Simulation summary

[DFT-PBE] HfTi3N4 in C2/m, +3% biaxial strain in the (001) plane: mean density of states in a window of roughly ±0.2 eV centred on EF = 0.471 states/eV per atom, strain energy = 28.81 meV atom⁻¹, mean in-plane stress σ∥ (positive = tensile) = 14.44 GPa
[DFT-PBE] Mg3GaAlO6 in R3m, +0.5% uniaxial strain along [0001]: average volume per atom = 11.2 Å³ per atom
[DFT-r2SCAN] Mg3CuO4 in Pm-3m, +1% biaxial strain in the (001) plane: mass per unit volume = 4.461 g/cm3, ⟨dNN⟩ = 2.081 Å, min. Cu–1NN distance = 2.081 Å, first-shell Cu bond distance (max.) = 2.117 Å, out-of-plane strain normal to (001) = -0.729 %
[PET-OMat-S (machine-learned potential)] tetragonal RuNiCu2 in P4/mmm: bulk modulus K = 166 GPa
[DFT-PBE] orthorhombic BaAg2ZrTe4 in Cmm2: first-shell Ba bond distance (max.) = 3.792 Å
[DFT-PBEsol] trigonal Pb5SiC2 in P3m1, +0.75% biaxial strain in the (0001) plane: out-of-plane strain normal to (0001) = -0.400 %
[PET-OMat-S (machine-learned potential)] rhombohedral Ag2Li2Ta3NbO12 in R3, +1.6% biaxial strain in the (0001) plane, other dimensions held: strain energy = 4.356 meV atom⁻¹, mean in-plane stress σ∥ (positive = tensile) = 3.471 GPa
[GW (G0W0@PBE)] AgCu3O2 in R-3m, at 4 GPa (remark: doubtful: the step to a band edge, which was taken from another method's bands, may not hold here): calculated energy gap = 1.37 eV
[DFT (LDA)] cubic SiI4 in P-43m: lowest ω_opt(Γ) (< 0 if imaginary) = 39.22 cm^-1
[DFT-PBEsol] Li6S2HI in C2, -3% biaxial strain in the (001) plane: electron effective mass m* = 0.45 m_e
[r2SCAN+D3(BJ)] trigonal GeSnS3Se in P3m1, -3% biaxial strain in the (0001) plane: lattice parameter along the a axis = 3.472 Å, unit cell dimension c = 12.17 Å, mass per unit volume = 4.787 g/cm3, ⟨dNN⟩ = 2.489 Å, min. Ge–1NN distance = 2.422 Å, first-shell Ge bond distance (max.) = 2.425 Å
[DFT-PBEsol] Ca2Mg2HfScGe4 in Amm2, -0.8% biaxial strain in the (001) plane: first-shell Ge bond distance (max.) = 3.012 Å, out-of-plane strain normal to (001) = 0.379 %
[DFT-PBE] rhombohedral MgAl in R-3m: lowest ω_opt(Γ) (< 0 if imaginary) = 143.1 cm^-1
[DFT-PBE] orthorhombic NbTa3Si4 in Pmm2: E_form = -0.30 eV/atom
[DFT (LDA)] cubic TiNbCo4 in F-43m: magnetization M = 0.00 μB/atom
[PET-OMat-S (machine-learned potential)] Al5PAs4 in R3m, +0.5% biaxial strain in the (0001) plane: strain energy = 0.565 meV atom⁻¹, mean in-plane stress σ∥ (positive = tensile) = 0.781 GPa
[DFT-PBEsol] CaYb in Pmmn, -2.25% uniaxial strain along [100], other dimensions held (remark: doubtful): mean density of states in a window of roughly ±0.2 eV centred on EF = 1.012 states/eV per atom, strain energy = 2.157 meV atom⁻¹
[DFT-r2SCAN] trigonal Mg2ZnO3 in P-3m1, -2.4% uniaxial strain along [0001]: static dielectric constant ε0 = 12.8
[DFT-PBEsol] cubic LiI in Fm-3m, at 2 GPa: average volume per atom = 23.9 Å³ per atom [measured: LiI (Fm-3m) at ambient pressure: volume = 27.00 Å³/atom (diffraction)]
[DFT-PBEsol] W3Ti2 in I4/mmm: mean density of states in a window of roughly ±0.2 eV centred on EF = 1.175 states/eV per atom, polarization-averaged intraband plasma energy = 5.279 eV, unscreened plasma energy in the basal plane = 5.748 eV, free-carrier plasma energy in the c direction = 4.189 eV, mean ρ0 × λ over crystal directions = 7.191 10⁻¹⁶ Ω m², basal-plane ρλ = 5.976 10⁻¹⁶ Ω m²
[DFT-PBEsol] tetragonal W8CoNiSi2 in P422, -3% biaxial strain in the (001) plane: average volume per atom = 13.6 Å³ per atom
[DFT-PBEsol] tetragonal Mn2Fe2CoNi3 in P4mm, +3% biaxial strain in the (001) plane, other dimensions held: magnetization M = 1.18 μB/atom
[HSE06@PBE] trigonal CdZnSSe in P3m1, -2.4% uniaxial strain along [0001]: calculated minimum direct band gap = 1.662 eV [measured: Cd0.5Zn0.5S0.5Se0.5 (wurtzite, P63mc): band gap = 2.43 eV (film, 300 K, optical transmission)]
[rVV10] hexagonal NiBN2 in P-6m2 (remark: doubtful): mean Fermi velocity ⟨vF⟩ = 3.633 10⁵ m/s
[HSE06@PBE] orthorhombic In4SnSiO10 in Amm2: calculated energy gap = 2.86 eV
[DFT-PBEsol] rhombohedral Hg4SnSe4Te in R3m (remark: doubtful): mean density of states in a window of roughly ±0.2 eV centred on EF = 0.247 states/eV per atom
[HSE06@PBE] tetragonal Mg2SnSiN4 in I-4: calculated energy gap = 3.39 eV
[DFT-PBE] rhombohedral Pb2Hg2S3Se in R3m: average volume per atom = 32.2 Å³ per atom
[AM05] VC in Fm-3m, on the lattice of TiC: mean density of states in a window of roughly ±0.2 eV centred on EF = 0.656 states/eV per atom, mean Fermi velocity ⟨vF⟩ = 4.174 10⁵ m/s
[PBE0@PBE] orthorhombic YLiS2O8 in Amm2, at 15 GPa: calculated energy gap = 8.29 eV
[DFT-PBE] monoclinic GeTi3O8 in C2: mass per unit volume = 1.994 g/cm3, ⟨dNN⟩ = 1.789 Å, lattice parameter along the a axis = 8.306 Å, lattice constant b = 8.309 Å, unit cell dimension c = 8.307 Å, angle β between the conventional lattice vectors a and c = 90.00 °
[DFT-PBEsol] ceria (CeO2) in Fm-3m, +1% biaxial strain in the (111) plane: calculated minimum direct band gap = 2.026 eV [measured: unstrained CeO2 (fluorite, Fm-3m): smallest direct gap = 3.37 eV (powder, diffuse reflectance)]